Simulation summary

| Compound | Space group | Case | Theory | Remark | Result | observed |
|---|---|---|---|---|---|---|
| Ti2AlC MAX phase | P63/mmc | - | PBE | - | volume per atom 14.0 Å³/atom | - |
| C40 vanadium disilicide | P6222 | - | PBEsol | without LO-TO splitting | highest-frequency Γ mode without LO–TO splitting 426 1/cm | - |
| BAlP2 | R3m | - | PBEsol | - | volume per atom 15.8 Å³/atom | - |
| TiP (titanium monophosphide) | P63/mmc | - | r²SCAN | - | intrinsic resistivity at 300 K 27.3 μΩ-cm | - |
| Pb3CdTe4 | R-3m | - | PBEsol | - | bulk modulus B 48 GPa | - |
| beta-strontium bromide | Fm-3m | - | r²SCAN | - | volume per atom 33.8 Å³/atom | SrBr2 (P4/n): volume 32.22 Å³/atom (diffraction) |
| KNa2Sb | Fm-3m | P = 6 GPa | GW (G0W0@PBE) | - | calculated energy gap 2.49 eV | KNa2Sb (Fm-3m) at ambient pressure: band gap 1.0 eV |
| RhCuAl2 | P3m1 | - | PBEsol | - | theoretical density 6.581 g cm⁻³; nearest-neighbor distance averaged over all atoms 2.502 angstrom; lattice parameter a 2.796 angstrom; lattice constant c 8.213 angstrom; mean distance d_avg of the 12 nearest atoms from the Rh site 2.679 angstrom | - |
| MgZnSe2 | Cm | - | PBE+D3 | - | volume per atom 24.9 Å³/atom | - |
| Cd3ZnS4 | P-4m2 | - | PET-OMAD-S (machine-learned potential) | - | bulk modulus B 64 GPa | - |
| IrO2 (iridium dioxide) | P42/mnm | - | PBEsol | - | E_f -0.89 eV atom⁻¹ | formation enthalpy -243 kJ/mol (298 K, Barin thermochemical tables) |
| RuRh3 | Pm-3m | - | PBEsol | - | E_f 0.04 eV atom⁻¹ | - |
| IrAgNiAl3 | P4mm | - | PET-OMat-S (machine-learned potential) | - | bulk modulus B 143 GPa | - |
| AgAlS2 | P3m1 | +1.5% uniaxial strain along [0001], other dimensions held | PBE | - | strain energy 2.071 meV/atom; uniaxial stress σ (positive in tension) 2.436 GPa | - |
| HfPt2Sn | Fm-3m | - | PBEsol | without LO-TO splitting | highest-frequency Γ mode without LO–TO splitting 142 1/cm | - |
| RuIrAgCu | P3m1 | - | r²SCAN | - | volume per atom 14.2 Å³/atom | - |